Computed values

Bi₂S₃, two-dimensional crystal, 180°-twisted bilayer, S-on-S stacking by PBE+D3(BJ) => cell length a 3.993 Å, average nearest-neighbor distance 2.775 Å, out-of-plane distance between the outermost atoms 16.78 Å, interlayer separation d (center to center) 10.13 Å
KNaLi₂Te₂ [Pccm, no. 49], superlattice with 2/2 periodicity by MACE-MPA-0+D3(BJ) (machine-learned potential) => volume per atom 25.7 Å3/atom
HfZrSO [P3m1], 1 + 1 superlattice by GGA-PBE => calculated VBM–CBM gap 0.00 eV
WTe₂, two-dimensional crystal, double layer, interlayer rotation 180°, Te at the W top site by GGA-PBEsol => ionization energy 4.72 eV
InSe, two-dimensional crystal, bilayer, parallel stacking, Se above a hollow site by HSE => E_vac − E_CBM 4.30 eV
InAlSbAs [P3m1], 2 + 2 superlattice by MACE-MPA-0 (machine-learned potential) => volume per atom 29.6 Å3/atom
PbCdSeS [R3m] by r²SCAN => hole effective mass (harmonic mean over directions) 0.511 mₑ
TaWGeSi₃ [Cm, no. 8] by LDA => near-Fermi-level density of states (DOS, window half-width ≈ 0.4 eV) 0.247 states/eV per atom
Ti₂Te₂P, two-dimensional crystal by LDA => work function Φ 5.18 eV
FeBr2, sheet, two layers, parallel, Br over a deeper Br by rev-vdW-DF2 => work function Φ 5.42 eV
Pb₂Sn₂S₂TeSe [Pm, no. 6], superlattice with 1/1 periodicity by r²SCAN (remark: doubtful) => me* 0.33 mₑ
CdZnSeS [P4̄m2, no. 115], superlattice with 2/2 periodicity by r²SCAN => me* 0.13 mₑ
CoCuAs2P2 [P1], 4 + 4 superlattice by LDA => ΔHf -0.16 eV atom⁻¹
InGaPSb [P3m1, no. 156] by GGA-PBE => volume per atom 28.6 Å3/atom
W₂SiGe [Pmm2, no. 25] by GGA-PBEsol => calculated VBM–CBM gap 0.00 eV
HfZrSnSiO₈ [Pmm2, no. 25], superlattice with 2/2 periodicity by GGA-PBE (remark: doubtful) => hole effective mass (harmonic mean over directions) 3.543 mₑ
GaSe, two-dimensional crystal, bilayer, 180° twist, Se above a hollow site by PBE+D3(BJ) => E_vac − E_CBM 3.98 eV
Th₂N₂BrCl [P2₁/m, no. 11], superlattice with 2/2 periodicity by r²SCAN => volume per atom 20.6 Å3/atom
K₂TeCl₆ [Fm3̄m, no. 225] by LDA => volume per atom 25.7 Å3/atom; vs experiment: volume 28.96 Å³/atom (diffraction)
Zr₂SnSiO₈ [I4̄m2, no. 119] by GGA-PBE => hole effective mass (harmonic mean over directions) 3.472 mₑ
TaS2, sheet, two layers, parallel, S over S by PBE+D3(BJ) => near-Fermi-level density of states (DOS, window half-width ≈ 0.2 eV) 0.747 states/eV per atom, interlayer binding energy of the bilayer 0.366 J m⁻²
InSn [P4/mmm, no. 123], superlattice with 1/1 periodicity by LDA => near-Fermi-level density of states (DOS, window half-width ≈ 0.4 eV) 0.518 states/eV per atom, directionally averaged bare plasma frequency 9.670 eV, ωp (basal plane) 9.747 eV, unscreened plasma frequency along c 9.515 eV, bulk resistivity × MFP, directional mean 7.354 10⁻¹⁶ Ω m², ρλ perpendicular to the c-axis 7.269 10⁻¹⁶ Ω m²
MoNi₃ [Pmmn, no. 59] by GGA-PBEsol => cell length a 4.179 Å, unit cell dimension b 4.964 Å, c-axis lattice parameter 4.405 Å, density ρ 9.886 g cm⁻³, average nearest-neighbor distance 2.475 Å, avg. distance from Mo to its 12 NNs 2.532 Å; vs experiment: a = 5.06 Å (oP8, on the paper's own axes)
Ti₂Pt₂SiGe [P4̄m2, no. 115], superlattice with 1/1 periodicity by PET-OMAD-S+D3(BJ) (machine-learned potential) => compression modulus 182 GPa